Computed values

Formula, Space group, Case, Functional, Remark, Result, measured
NiAg, #123, -, r²SCAN, -, enthalpy of formation 0.3 eV per atom, -
potassium hexafluorostannate, #164, -, GGA-PBE, -, C33 35.12 GPa; C44 5.29 GPa; ν (Hill average) 0.332; v_L (polycrystal) 3.260 km/s; v_t (polycrystal) 1.635 km/s; elastic Debye temperature θ_D 214.1 K, -
Ba₂HfPbO₆, #123, +2% biaxial strain in the (001) plane, PET-MAD-S 1.6+D3(BJ) (machine-learned potential), -, ΔE vs. the undeformed cell 11.44 meV atom⁻¹; ⟨σ_∥⟩ (tension positive) 5.785 GPa, -
Al₃P₂As, #156, -0.5% uniaxial strain along [0001], GFN1-xTB (tight binding), -, ΔE vs. the undeformed cell 0.192 meV atom⁻¹; uniaxial stress σ (positive in tension) -0.575 GPa, -
TiSi₂O₆, #21, -, r²SCAN, -, average volume per atom 16 Å³ per atom, -
BaCaZr2O6, Amm2, -, MACE-MPA-0 (machine-learned potential), -, lowest zone-center optical phonon frequency (negative if imaginary) -93.02 cm^-1, -
GeSi₂O₆, #21, -, r²SCAN, -, calculated band gap E_g 5.4 eV, -
Ba₂ZrTiO₆, #225, +2% uniaxial strain along [001], HSE, -, calculated band gap E_g 3.9 eV, "unstrained Ba2ZrTiO6 (alloy, Pm-3m): band gap 3.3 eV (diffuse reflectance)"
SnPt4Se10, -, "sheet, +1% biaxial strain in its plane", GFN1-xTB (tight binding), -, calculated band gap E_g 1.1 eV, -
In₃Sn, #8, -, MACE-MPA-0 (machine-learned potential), doubtful: it relaxed to a cell whose proportions differ from the given one's by over 8%, bulk modulus B_0 31 GPa, -
α-quartz silica, -, -, LDA+U, doubtful, hole effective mass (harmonic mean over directions) 3.422 m_0, -
Ge₂SiC, #187, at 4 GPa, GFN1-xTB (tight binding), -, average volume per atom 17 Å³ per atom, -
Pt₂Pd₂GeSi₃, #6, +4.5% shear strain between [100] and [010], GGA-PBEsol, -, DOS within ~0.2 eV of E_F 0.250 states/eV per atom; ΔE vs. the undeformed cell 7.319 meV atom⁻¹; shear component of the stress tensor 3.465 GPa, -
SiGe, P21/m, +1% biaxial strain in the (001) plane, Tersoff (force field), -, ΔE vs. the undeformed cell 2.475 meV atom⁻¹; ⟨σ_∥⟩ (tension positive) 1.835 GPa, -
magnesium sulfide, #186, -1% uniaxial strain along [1-100], GGA-PBE, -, unit-cell parameter a 4.007 Å; length of lattice vector c 19.69 Å; calculated density 2.036 g/cm^3; mean nearest-neighbor separation 2.459 Å; shortest bond length from S to its first coordination sphere 2.456 Å; maximum first-shell bond length around sulfur 2.469 Å, unstrained MgS (Fm-3m): density 2.68 g/cm³ (pycnometry)
TiZn2, P63/mmc, -, SevenNet-0 (machine-learned potential), -, average volume per atom 15 Å³ per atom, volume 15.19 Å³/atom (diffraction)
ordered PbS₀.₅Se₀.₅, #123, at 2 GPa, HSEsol, -, calculated band gap E_g 0.5 eV, "PbS0.5Se0.5 (alloy, Fm-3m) at ambient pressure: band gap 0.33 eV (300 K)"
CuAlTi₂O₆, #146, -0.75% biaxial strain in the (0001) plane, GGA-PBEsol, doubtful: two programs disagree under PBEsol, hole effective mass (harmonic mean over directions) 3.994 m_0, -
iron disilicide, #123, -, r²SCAN, -, DOS within ~0.2 eV of E_F 0.339 states/eV per atom; average band velocity magnitude at E_F 2.465 10⁵ m/s, -
CaSO4, F-43m, +2% uniaxial strain along [111], GGA-PBE, -, ΔE vs. the undeformed cell 0.718 meV atom⁻¹; uniaxial stress σ (positive in tension) 0.525 GPa, -
calcium hydride, #225, -, PET-MAD-S 1.6 (machine-learned potential), without LO-TO splitting, top zone-centre optical mode 952 cm^-1, -
CrFeCuGa, #99, at 4 GPa, GGA-PBE, -, unit-cell parameter a 2.892 Å; length of lattice vector c 6.074 Å; calculated density 7.880 g/cm^3; mean nearest-neighbor separation 2.508 Å; shortest bond length from Ga to its first coordination sphere 2.488 Å; maximum first-shell bond length around gallium 2.892 Å, -
zinc-blende GaAs, F-43m, "+2% uniaxial strain along [111], other dimensions held", GGA-PBE, without LO-TO splitting, top zone-centre optical mode 251 cm^-1, unstrained GaAs (F-43m): highest zone-centre phonon 269 cm⁻¹ (far-infrared ellipsometry)
CrMnO3F2, Cmcm, -, PBE+U, -, magnetic moment 0.7 Bohr magnetons per atom, -
α-tin, #227, -0.5% biaxial strain in the (111) plane, GGA-PBEsol, -, DOS within ~0.2 eV of E_F 0.046 states/eV per atom, -
Ta₂Nb₂AsP₃, #8, "+2.4% biaxial strain in the (010) plane, other dimensions held", PET-MAD-S 1.6 (machine-learned potential), -, ΔE vs. the undeformed cell 21.84 meV atom⁻¹; ⟨σ_∥⟩ (tension positive) 8.563 GPa, -
EuZn₃, #225, -, GGA-PBEsol, -, average volume per atom 18 Å³ per atom, -
Li₅Co₂Mn₅O₁₂, #5, -, PBE+U, -, largest atomic spin magnetic moment 4.480 μB, -
GaAl2As3, P3m1, on the lattice of GaAl2P3, PBE+D3, -, lowest zone-center optical phonon frequency (negative if imaginary) 51.96 cm^-1, -
ordered In₀.₂₅Ga₀.₇₅Se, #156, -, r2SCAN+D3(BJ), -, unit-cell parameter a 3.816 Å; length of lattice vector c 16.25 Å; calculated density 5.184 g/cm^3; mean nearest-neighbor separation 2.496 Å, -
Mg₃ZnS₃Se, #25, -, PW91, -, m_e* 0.23 m_0, -
TiTaWCo9, P4mm, -, GGA-PBEsol, -, DOS within ~0.4 eV of E_F 1.038 states/eV per atom, -